At the PBE level, CuGaBTe4 [I-4] (-3% uniaxial strain parallel to [001]) shows a lattice constant a of 5.585 Å, a lattice constant c of 11.70 Å, a density of 5.956 g/cm³, a mean distance to the nearest neighbour of 2.388 Å, a shortest distance from Te to its first shell of neighbours of 2.295 Å and a longest distance from Te to its first shell of neighbours of 2.664 Å.
At the PBEsol level, Co2PtPd [Pmmm] shows a lattice constant a of 2.639 Å, a lattice constant b of 3.671 Å, a lattice constant c of 5.281 Å, a density of 13.61 g/cm³, a mean distance to the nearest neighbour of 2.615 Å and a shortest distance from Pd to its first shell of neighbours of 2.624 Å.
According to PBEsol, MnFe2Pd4Ni5 [Pmm2] has a lattice constant a of 3.670 Å, a lattice constant b of 3.690 Å, a lattice constant c of 10.87 Å, a density of 9.993 g/cm³ and a mean distance to the nearest neighbour of 2.529 Å.
According to PBE, Nb3Mo5N8 [Cm] (-0.8% uniaxial strain parallel to [100]) has a lattice constant a of 9.908 Å, a lattice constant b of 5.820 Å, a lattice constant c of 5.740 Å, a density of 8.736 g/cm³, a mean distance to the nearest neighbour of 2.187 Å and a shortest distance from N to its first shell of neighbours of 2.177 Å.
At the PBE level, Mo4Cr4CN7 [P3m1] (-2% (0001) biaxial strain) (remark: doubtful) shows a lattice constant a of 2.729 Å, a lattice constant c of 22.01 Å, a density of 8.211 g/cm³, a mean distance to the nearest neighbour of 2.061 Å, a shortest distance from Cr to its first shell of neighbours of 2.012 Å and a longest distance from Cr to its first shell of neighbours of 2.054 Å.
According to PBEsol, Na2MgZnAs2 [P-4m2] (-2% (001) biaxial strain) has a lattice constant a of 4.138 Å, a lattice constant c of 7.188 Å, a density of 3.853 g/cm³, a mean distance to the nearest neighbour of 2.745 Å, a shortest distance from Zn to its first shell of neighbours of 2.609 Å and a longest distance from Zn to its first shell of neighbours of 2.609 Å.
According to PBE+D3(BJ), WSSe [P3m1] (-0.75% uniaxial strain parallel to [11-20]) has a lattice constant a of 3.213 Å, a lattice constant c of 24.95 Å, a density of 8.821 g/cm³, a mean distance to the nearest neighbour of 2.459 Å, a shortest distance from W to its first shell of neighbours of 2.408 Å and a longest distance from W to its first shell of neighbours of 2.534 Å.
At the r²SCAN level, RuNiGeSi [Pmn21] (-1% uniaxial strain parallel to [100]) shows a lattice constant a of 3.065 Å, a lattice constant b of 5.524 Å, a lattice constant c of 6.306 Å, a density of 8.103 g/cm³, a mean distance to the nearest neighbour of 2.362 Å and a shortest distance from Ge to its first shell of neighbours of 2.393 Å.
At the PBE level, TiCr2Si6 [C222] shows a lattice constant a of 4.578 Å, a lattice constant b of 7.846 Å, a lattice constant c of 6.343 Å, a density of 4.670 g/cm³ and a mean distance to the nearest neighbour of 2.472 Å.
According to PBE, CuBiS2 [Pnma] (+1.5% uniaxial strain along [100]) has a lattice constant a of 6.389 Å, a lattice constant b of 3.953 Å, a lattice constant c of 14.38 Å, a density of 6.158 g/cm³, a mean distance to the nearest neighbour of 2.395 Å and a shortest distance from Bi to its first shell of neighbours of 2.609 Å. As measured, CuBiS2 (Pnma) has a = 6.134, b = 3.911, c = 14.548 Å (diffraction, on the paper's own axes). As measured, unstrained CuBiS2 (emplectite, Pnma) has a density of 6.38 g/cm³ (298 K, specific gravity).
According to PBE+D3(BJ), W2MoReS8 [Pmm2] (+0.75% (010) biaxial strain) has a lattice constant a of 3.170 Å, a lattice constant b of 12.03 Å, a lattice constant c of 5.497 Å, a density of 7.180 g/cm³, a mean distance to the nearest neighbour of 2.399 Å and a shortest distance from S to its first shell of neighbours of 2.376 Å.
At the PBE level, NaFeNb2O6 [P4/mmm] (under 2.5 GPa pressure) shows a lattice constant a of 3.954 Å, a lattice constant c of 7.905 Å, a density of 4.845 g/cm³, a mean distance to the nearest neighbour of 2.136 Å, a shortest distance from Fe to its first shell of neighbours of 2.758 Å and a longest distance from Fe to its first shell of neighbours of 2.796 Å.